Simulation summary

compound, space group, case, method, remark, result, observed
Hg3Se4Tl2, #15, -, revTPSS, -, ΔEf -0.3 eV/atom, -
BiO8Se2V, #14, -, "r2SCAN, corrected for spin-orbit coupling", -, ΔEf -1.4 eV/atom, -
euclase (AlBeHO5Si), -, on the r2SCAN structure, "AFQMC, under hydrostatic pressure", "in a supercell of 36 atoms, carried to the infinite crystal by the RPA", bulk modulus B 156 GPa, "bulk modulus = 159 GPa (euclase, single crystal, isothermal, pressure derivative assumed 4, static compression)"
Fe4P12Pr, #204, -, BEEF-vdW, -, bulk modulus B 150 GPa, -
Tl2Te, C2/c, -, "PET-OMat (a learned potential that was trained on PBE), at its own relaxed structure and not DFT's", -, mean atomic volume 36 Å³ per atom, "volume = 32.68 Å³/atom (293 K, diffraction)"
inverse spinel Fe2NiO4, #74, -, r2SCAN+D3, "D3 may have made this false; in the model cell's axes, which needn't be the real crystal's", stiffness matrix element C11 319 GPa; stiffness matrix element C12 138 GPa; stiffness matrix element C13 155 GPa; stiffness matrix element C33 278 GPa; stiffness matrix element C44 79.2 GPa; stiffness matrix element C66 60.4 GPa, -
η′-Cu6Sn5, -, -, MS2, -, mean atomic volume 18 Å³ per atom, volume = 17.78 Å³/atom (diffraction)
AlB2-type B2Ti, #191, -, r2SCANh, -, bulk modulus B 269 GPa, "bulk modulus = 246 GPa (ceramic, average over several tests, plate impact tests)"
cubic BaO3Sn, -, -, PBE, -, mean atomic volume 15 Å³ per atom, volume = 13.87 Å³/atom (diffraction)
BBi3O9Te, #173, -, optB88-vdW, -, ΔEf -1.6 eV/atom, -
pyrite-type OsSe2, -, -, OFR2, -, mean atomic volume 18 Å³ per atom, volume = 17.52 Å³/atom (diffraction)
AgBiBr6Cs2 double perovskite, -, -, B3LYP, -, calculated direct gap Eg^dir 3.54 eV, "AgBiBr6Cs2 (Fm-3m): smallest direct gap = 2.5 eV (film, optical absorption)"